Computed values

With GGA-PBEsol, we obtain for CoAg (R-3m, rhombohedral) (+1.6% biaxial (0001) strain at constant perpendicular cell length) a density of states within about 0.2 eV of the Fermi energy of 1.179 states/eV per atom, a Fermi velocity averaged over the Fermi surface of 3.122 10⁵ m/s, a spin polarization P close to the Fermi level of -75.05 %, a largest local magnetic moment (spin contribution) of 1.784 μ_B, a magneto-crystalline anisotropy energy (MAE) per volume (positive values favour an easy axis) of -1.072 MJ/m³ and a mL (most magnetic element) of 0.104 μ_B.

Calculations on NbZr2C2 (Immm, orthorhombic) with HSE yield a density of states within about 0.2 eV of the Fermi energy of 0.383 states/eV per atom, a polycrystalline shear modulus in the Voigt-Reuss-Hill approximation of 107.4 GPa, an isotropic Young's modulus in the Voigt–Reuss–Hill (VRH) scheme of 271.1 GPa, a ν (Hill average) of 0.262, a longitudinal sound velocity vl (polycrystalline) of 6.978 km/s and a polycrystalline transverse sound velocity of 3.964 km/s.

With GGA-PBEsol, we obtain for Mg4LaAl3 (P4/mmm, tetragonal) a density of states within about 0.2 eV of the Fermi energy of 0.390 states/eV per atom.

Calculations on Zr5In2C3 (R-3m) with GGA-PBEsol yield a density of states within about 0.2 eV of the Fermi energy of 0.267 states/eV per atom.

With TM, we obtain for Cr3Ni (Pm-3n, cubic) a density of states within about 0.2 eV of the Fermi energy of 1.441 states/eV per atom.

Calculations on AuCu (Pm-3m, cubic) (-2.4% isotropic strain within the (001) plane) with LDA yield a density of states within about 0.2 eV of the Fermi energy of 0.308 states/eV per atom and a Fermi velocity averaged over the Fermi surface of 10.50 10⁵ m/s.

With SG4, we obtain for V3Ni (Pm-3n) (-3% uniaxial strain along [111], other dimensions held) a density of states within about 0.2 eV of the Fermi energy of 1.432 states/eV per atom, an elastic strain energy of 12.27 meV per atom and a tension-positive uniaxial stress of -10.63 GPa.

Calculations on rock-salt TaC (Fm-3m) (-3.6% biaxial strain in the (111) plane) with r²SCAN yield a density of states within about 0.2 eV of the Fermi energy of 0.282 states/eV per atom, a Fermi velocity averaged over the Fermi surface of 10.36 10⁵ m/s, an elastic strain energy of 65.19 meV per atom and an average in-plane stress (tensile positive) of -27.34 GPa.

With GGA-PBEsol, we obtain for In2Au4SbBi (Fmmm) (remark: doubtful) a density of states within about 0.2 eV of the Fermi energy of 0.432 states/eV per atom.

Calculations on shandite-type Co3Sn2S2 with GGA-PBEsol yield a density of states within about 0.2 eV of the Fermi energy of 0.516 states/eV per atom, a spin polarization P close to the Fermi level of 30.89 % and a largest local magnetic moment (spin contribution) of 0.325 μ_B. Experimentally, it has an ordered moment of 0.269 μB (rhombohedral shandite-type kagome, for Co, 2 K, neutron powder diffraction).

With vdW-DF-C09, we obtain for Hf5ZrC2P2 (Amm2) (+3% biaxial strain in the (100) plane) a density of states within about 0.2 eV of the Fermi energy of 0.399 states/eV per atom.

With TM, we obtain for UFe2Si2 (I4/mmm, tetragonal) (+0.75% isotropic strain within the (001) plane) a density of states within about 0.2 eV of the Fermi energy of 0.762 states/eV per atom, a spin polarization P close to the Fermi level of 33.65 % and a largest local magnetic moment (spin contribution) of 1.619 μ_B.

With LDA, we obtain for Zr3NbAl2C2 (P3m1, trigonal) (in the Zr3NbIn2C2 lattice) a density of states within about 0.2 eV of the Fermi energy of 0.394 states/eV per atom.

Calculations on AuVS2 (R-3m, rhombohedral) (external pressure of 20 GPa) with v2-sregTM yield a density of states within about 0.2 eV of the Fermi energy of 0.372 states/eV per atom and a Fermi velocity averaged over the Fermi surface of 4.091 10⁵ m/s.

With PBEsol+U, we obtain for SmMn2Sn2 (I4/mmm, tetragonal) (in the SmMn2Ge2 lattice) a density of states within about 0.2 eV of the Fermi energy of 0.630 states/eV per atom, a spin polarization P close to the Fermi level of -14.82 % and a largest local magnetic moment (spin contribution) of 4.944 μ_B.

With OFR2, we obtain for HfMnC (P-62m, hexagonal) (-0.8% isotropic strain within the (0001) plane) a density of states within about 0.2 eV of the Fermi energy of 0.483 states/eV per atom.

Calculations on Ca2Ir3As4 (P4mm, tetragonal) (-0.75% uniaxial strain parallel to [001]) with TM (remark: doubtful) yield a density of states within about 0.2 eV of the Fermi energy of 0.398 states/eV per atom.

With r2SCAN+rVV10, we obtain for CaCrCoC2 (I-4m2, tetragonal) a density of states within about 0.2 eV of the Fermi energy of 0.372 states/eV per atom, a spin polarization P close to the Fermi level of 10.37 % and a largest local magnetic moment (spin contribution) of 1.519 μ_B.

Calculations on NiTaNb2W4 (C2/m) with vdW-DF3-opt2 yield a density of states within about 0.2 eV of the Fermi energy of 0.824 states/eV per atom.

Calculations on TaNb2Si2 (P4/mbm, tetragonal) (+0.8% isotropic strain within the (110) plane) with TM yield a density of states within about 0.2 eV of the Fermi energy of 0.610 states/eV per atom.

With LDA, we obtain for TaPt7 (Fm-3m, cubic) a density of states within about 0.2 eV of the Fermi energy of 0.928 states/eV per atom.

With GGA-PBEsol, we obtain for Y4Rh2Co2BC (I4/mmm) (-1% uniaxial strain along [001]) a density of states within about 0.2 eV of the Fermi energy of 0.803 states/eV per atom, a spin polarization P close to the Fermi level of -6.02 %, a largest local magnetic moment (spin contribution) of 0.174 μ_B, an elastic strain energy of 1.723 meV per atom and a tension-positive uniaxial stress of -2.931 GPa.

With GGA-PBEsol, we obtain for SrMgPt4Sn2 (R-3m, rhombohedral) (+0.5% uniaxial strain parallel to [0001]) a density of states within about 0.2 eV of the Fermi energy of 0.350 states/eV per atom.

With sX-LDA, we obtain for Zr3Se2 (I4/mmm, tetragonal) (external pressure of 4.5 GPa) a density of states within about 0.2 eV of the Fermi energy of 0.328 states/eV per atom.